DFT results

Compound; Space group; System; Functional; Remark; Result; experiment
TlGaSSe; C2/m; -3% [100] uniaxial strain; r²SCAN+rVV10; -; "longest distance from Se to its first shell of neighbours 2.923 Å; mean transverse strain 2.545 %"; -
Mg₂GaBiO₆; R3; -; SevenNet-l3i5 (machine-learned potential); -; formation energy -1.82 eV per atom; -
LiSrCuCl₅F; P1; -; SevenNet-0 (machine-learned potential); -; formation energy -1.60 eV per atom; -
B₂NP; P4̄m2; +1.2% (110) biaxial strain; r2SCAN; -; "lattice constant a 2.914 Å; lattice constant c 8.262 Å; density 3.153 g/cm³; mean distance to the nearest neighbour 1.762 Å; shortest distance from B to its first shell of neighbours 1.686 Å; longest distance from B to its first shell of neighbours 1.899 Å"; -
La2Mn2O3Te2; I4/mmm; on the lattice of La2Mn2O3Se2; PBEsol; -; "density of states within about 0.2 eV of the Fermi level 0.202 states/eV per atom; largest spin moment on one atom 3.492 μB"; -
MnP-type PtGe; Pnma; -3% (001) biaxial strain; r2SCAN; -; lowest optical phonon at the zone centre (negative if imaginary) 55.21 cm⁻¹; -
Al₃PAs₂; Imm2; -1.5% (001) biaxial strain; r2SCAN; -; "energy relative to the unstrained cell 4.060 meV/atom; mean in-plane stress, positive in tension -1.995 GPa"; -
BaSbO3; C2/m; -; HSE06; -; calculated smallest direct gap 2.812 eV; BaSbO3 (breathing-distorted cubic perovskite, Fm-3m): smallest direct gap = 2.54 eV (powder, 300 K, diffuse reflectance spectroscopy)
La₂Zn₃InAl₄; Amm2; -; PBEsol; -; calculated band gap 0.00 eV; -
SrAu2Al3; P6/mmm; -; r2SCAN; -; volume 19.9 Å³ per atom; -
CaAg₂GaGe; I4mm; using the SrAg₂GaGe cell parameters; r²SCAN+SOC; -; calculated band gap 0.00 eV; -
PtPdAg₄; Pmmm; -; EAM (force field); without LO-TO splitting; highest zone-center phonon frequency 194 cm⁻¹; -